DFT results

SrLi2PtPb (I4mm, #107) | PBEsol | minimum optical phonon frequency ω_min at the Γ point (imaginary modes negative) 62.34 cm⁻¹
Mg2Zn2S3Te (P3m1) | SCAN | V/N 23.1 Å³ per atom
MgLa3N (Pm-3m, #221) | PBEsol | minimum optical phonon frequency ω_min at the Γ point (imaginary modes negative) 74.33 cm⁻¹
cubic BaNbO3 | TM | V/N 13.8 Å³ per atom; vs experiment: volume = 13.18 Å³/atom (diffraction)
ZrWSi (P-62m) | PBEsol | computed energy gap 0.00 eV
WRh (Pmma) | WC | ΔEf -0.18 eV/atom
Cs2RbCdF6 (C2/m, #12) | HISS | V/N 21.5 Å³ per atom
Ba2ZrS2Se2 (I4/mmm, #139) | PET-OMat-S (machine-learned potential) | V/N 29.7 Å³ per atom
Y4Te3SeF4 (Cm, #8) | PBEsol (remark: doubtful) | average ε∞ 7.626 | mean long-wavelength refractive index 2.762
ZrMoN2 (Pmmn, #59), on the lattice of ZrTiN2 | r²SCAN+D3(BJ) | average DOS within approximately ±0.2 eV of the Fermi level 0.559 states/eV per atom
CaN2Cl2 (C2/m, #12) | HSE06+D3 (remark: without LO-TO splitting) | top zone-centre optical mode 2553 cm⁻¹
KBa2AsO5 (Immm) | HSE06 | computed smallest direct gap 3.955 eV
Ag4O3 (I4_1/amd, #141) | WC (remark: doubtful: it includes the strain energy of another functional's geometry) | ΔEf -0.13 eV/atom
TiRuGe (P63/mmc) | PET-OMAD-S (machine-learned potential) | V/N 14.2 Å³ per atom
Ba2MnO3 (Immm) | PBEsol (remark: without LO-TO splitting) | top zone-centre optical mode 479 cm⁻¹
BaMgPt2In (I-4m2) | HSE06 (remark: without LO-TO splitting) | top zone-centre optical mode 233 cm⁻¹
TaWV2Ge2 (P4mm, #99) | PET-MAD-S 1.6 (machine-learned potential) | ΔEf -0.22 eV/atom
RbO2Cl (Cmcm), +0.5% biaxial strain in the (001) plane | LDA | V/N 18.3 Å³ per atom
Mg3ZnO4 (P4/nmm, #129), -0.75% biaxial strain in the (001) plane | PBEsol | minimum optical phonon frequency ω_min at the Γ point (imaginary modes negative) 89.50 cm⁻¹ | mean phonon thermal conductivity κph at a temperature of 300 K 19.40 W m⁻¹ K⁻¹ | κL perpendicular to c at 300 K 21.87 W m⁻¹ K⁻¹ | phonon thermal conductivity along the c-axis at 300 K 14.45 W m⁻¹ K⁻¹ | isotopically pure lattice thermal conductivity κ_pure at 300 K, averaged over x, y and z 20.16 W m⁻¹ K⁻¹
CaMgAsCl (R-3m) | HSE06+D3 | lattice constant a 4.282 Å | unit cell dimension c 37.46 Å | mass density 2.928 g cm⁻³ | ⟨dNN⟩ 2.693 Å | shortest Ca–X distance (X in the first shell) 2.777 Å | d_max from Ca to its first coordination shell 3.066 Å
TiAu2 (I4/mmm, #139) | r2SCAN | lattice constant a 3.434 Å | unit cell dimension c 8.582 Å | mass density 14.50 g cm⁻³ | ⟨dNN⟩ 2.809 Å; vs experiment: a = 3.43 Å
Zr2PdN (R-3m) | HSE12+SOC | average DOS within approximately ±0.2 eV of the Fermi level 0.465 states/eV per atom | Fermi velocity averaged over the Fermi surface 4.502 10⁵ m/s
TiSi5C6 (P3m1, #156) | PET-MAD-S 1.6 (machine-learned potential) | elastic tensor component C44 97.74 GPa | Poisson's ratio (Hill) 0.217
CaRh4P3 (P4/mmm) | SOGGA | ΔEf -0.98 eV/atom
Mo3WN4 (P-6m2, #187), +1.6% uniaxial strain along [11-20], other dimensions held | revTPSS | average DOS within approximately ±0.2 eV of the Fermi level 0.524 states/eV per atom
NaBiSSe (R3m) | SCAN+rVV10 (remark: doubtful) | hole effective mass (harmonic mean over directions) 1.259 m0
Hf5Co (P4/mmm) | PBEsol+DMFT | computed energy gap 0.00 eV
CuZnCl3 (Cmc2_1, #36) | LDA | computed energy gap 1.05 eV
SrAl2As2 (P6_3/mmc, #194) | PBEsol | minimum optical phonon frequency ω_min at the Γ point (imaginary modes negative) 43.66 cm⁻¹
RuCu (Amm2, #38) | PBEsol | minimum optical phonon frequency ω_min at the Γ point (imaginary modes negative) 110.0 cm⁻¹ | EPC constant λ 0.596 | electron mean free path at 300 K 3.022 nm
Li7TaO6 (R3), +2.4% biaxial strain in the (0001) plane, other dimensions held | HSE06+BSE | binding energy of the lowest Q = 0 exciton 1.903 eV | energy of the first bright exciton 4.197 eV | refractive index at 589 nm including excitonic effects 2.003
BaCa3Zn2 (P4mm, #99), on the lattice of BaSr3Zn2 | r2SCAN | minimum optical phonon frequency ω_min at the Γ point (imaginary modes negative) 32.74 cm⁻¹